Calculated properties

| Crystal | Symmetry | Case | Theory | Remark | Average volume per atom [Å^3/atom] | lab value |
|---|---|---|---|---|---|---|
| Cs4Na2SbP | P-6m2, No. 187 | - | r2SCAN meta-GGA | - | 42.2 | - |
| Ru2Al3 | I4/mmm, No. 139 | -1.5% (001) biaxial strain | PET-OMAD-S (machine-learned potential) | - | 13.2 | - |
| PbBeS2 | R-3m, No. 166 | at p = 1.5 GPa | DFT (PBEsol) | - | 17.7 | - |
| ZrTiGe2O8 | I-4, No. 82 | +1.2% (001) biaxial strain | rigid-ion Morse (force field) | - | 10.9 | - |
| NbPd2 | Immm, No. 71 | +1.2% (001) biaxial strain | r2SCAN meta-GGA | - | 15.8 | - |
| Mn2CoIn | F-43m, No. 216 | - | DFT (PBEsol) | doubtful | 13.3 | - |
| C6F6 | P21/c, No. 14 | - | HSE06+D3(BJ) | - | 12.9 | C6F6 (I41/a): volume = 12.62 Å³/atom (125 K, diffraction) |
| Ti6CSe2 | C2/m | -2.4% biaxial strain in the (001) plane | DFT (PBEsol) | - | 14.1 | - |